r2SCAN+rVV10 predicts that RbAgPuSe$_3$ (#63) has a volume of 28.2 Å³ per atom.
r2SCAN+rVV10 gives Cs$_2$AgNdI$_6$ (#164) a volume of 42.9 Å³ per atom.
r2SCAN+rVV10 gives DyHIBr (#160) a volume of 24.1 Å³ per atom.
r2SCAN+U predicts that KBeCrO$_3$ (#11) has a volume of 12.0 Å³ per atom.
r2SCAN predicts that Ni$_9$CuGa$_2$ (#123) has a volume of 11.0 Å³ per atom.
r2SCAN gives SiO$_2$ (#63) a volume of 17.7 Å³ per atom. In the lab, SiO2 (P3221) shows a volume of 12.55 Å³/atom (diffraction).
r2SCAN gives Sr2Ag6InGa (C2/m) a volume of 24.7 Å³ per atom.
r2SCAN+rVV10 gives Ba$_2$CuO$_2$I$_2$ (#139) a volume of 25.2 Å³ per atom.
r2SCAN+U gives Sr$_7$CaMnTi$_7$O$_{24}$ (#160) a volume of 11.8 Å³ per atom.
r2SCAN predicts that CaYSi$_2$ (#63) has a volume of 23.1 Å³ per atom.
r2SCAN gives Pt2AuGa4 (C2/m) a volume of 17.6 Å³ per atom.
r2SCAN predicts that Zr$_5$Mn$_4$Cu (#123) has a volume of 18.7 Å³ per atom.
r2SCAN predicts that Zr7Co2Rh2 (Imm2) has a volume of 19.0 Å³ per atom.
r2SCAN gives LaIrCd (#63) a volume of 24.1 Å³ per atom.
r2SCAN+rVV10 predicts that RbGaCl4 (Pnma) has a volume of 29.5 Å³ per atom. In the lab, RbGaCl4 (Pnma) shows a volume of 30.68 Å³/atom (293 K, diffraction).
r2SCAN+U predicts that Sr$_3$CrSb$_2$O$_9$ (#164) has a volume of 13.0 Å³ per atom.
r2SCAN+U predicts that K$_2$TlPuBr$_6$ (#14) has a volume of 37.3 Å³ per atom.
r2SCAN gives Au$_6$Zn$_5$ (#71) a volume of 16.3 Å³ per atom.
r2SCAN+U predicts that Sr$_7$CaCoFe$_7$O$_{24}$ (#160) has a volume of 11.3 Å³ per atom.
r2SCAN+rVV10 predicts that ZrSnSe$_3$S (#31) has a volume of 25.7 Å³ per atom.
r2SCAN gives BaSrCuGe$_3$ (#69) a volume of 25.3 Å³ per atom.
r2SCAN predicts that IrZn$_4$ (#87) has a volume of 13.8 Å³ per atom.
r2SCAN gives NbCoAs$_2$ (#62) a volume of 15.3 Å³ per atom.
r2SCAN gives HgBeS$_2$ (#115) a volume of 19.5 Å³ per atom.